KF [Fm-3m], at 15 GPa; PET-OMAD-S (machine-learned potential) (remark: without LO-TO splitting); ω_max(Γ): 309 1/cm; vs measured: KF (Fm-3m) at ambient pressure: highest zone-centre phonon 185.8 cm⁻¹
NiAs-type nickel monotelluride; PBEsol; mean atomic volume: 18 Å³ per atom; vs measured: volume 18.15 Å³/atom (diffraction)
cristobalite-type BPO4 [I-4]; r²SCAN; calculated min. direct gap: 8.481 eV
half-Heusler NiScSb [F-43m]; PET-OMAD-S (machine-learned potential); lattice thermal conductivity (κxx + κyy + κzz)/3 at 300 K: 13.10 W/mK; directionally averaged lattice thermal conductivity at 300 K without isotope scattering: 13.45 W/mK; vs measured: thermal conductivity 8.1 W/(m K) (295 K, measured total)
ThCr2Si2-type Co2ScSi2; PBEsol; mean atomic volume: 13 Å³ per atom
cubic sodium monosulfide, under biaxial strain of -1.5% in the (110) plane; PW91; mean atomic volume: 23 Å³ per atom; vs measured: unstrained Na2S (Fm-3m): volume 23.39 Å³/atom (diffraction)
GaInScN3 [P3m1]; PET-MAD-S 1.6 (machine-learned potential); stiffness matrix element C44: 96.32 GPa; Voigt-Reuss-Hill Poisson ratio ν_VRH: 0.294; vL (polycrystal): 7.207 km s⁻¹; shear sound speed (polycrystalline): 3.891 km s⁻¹; Debye characteristic temperature from elastic data: 580.6 K
body-centered tetragonal indium metal, -2.4% axial strain in the [100] direction; LDA; calculated VBM–CBM gap: 0.0 eV; vs measured: unstrained In (I4/mmm): band gap 0 eV (a metal, no gap)
C15 Ir2Ca [Fd-3m], at the lattice parameters of YIr2; PBEsol; mean nearest-neighbour distance: 2.802 Å; Ca-site bond length averaged over the 16 nearest neighbours: 3.141 Å
TaP (tantalum monophosphide) [I4_1md]; PBE; lowest q = 0 optical phonon frequency ν_opt (minus sign if imaginary): 139.5 1/cm
LiKS [P4/nmm]; PBEsol; stiffness matrix element C44: 16.20 GPa; highest phonon frequency at q = 0 for the cell used in the calculation: 410.5 1/cm; Voigt-Reuss-Hill Poisson ratio ν_VRH: 0.241; vL (polycrystal): 5.219 km s⁻¹; shear sound speed (polycrystalline): 3.049 km s⁻¹; Debye characteristic temperature from elastic data: 364.8 K
ScIn2N3 [P-3m1]; PET-OMAD-S (machine-learned potential); mean atomic volume: 12 Å³ per atom
ordered InP0.5As0.5 [P-4m2]; GW (G0W0@PBE); calculated VBM–CBM gap: 0.6 eV
calcite-type gallium orthoborate [R-3c]; HSE06@PBE; calculated min. direct gap: 6.041 eV
Rh [Fm-3m]; PET-OMAD-S (machine-learned potential); B0: 275 GPa; vs measured: bulk modulus 274.68 GPa
2H-SnS2 [P-3m1], +1% biaxial strain in the (0001) plane; PBE+D3; effective mass of electrons: 0.43 mₑ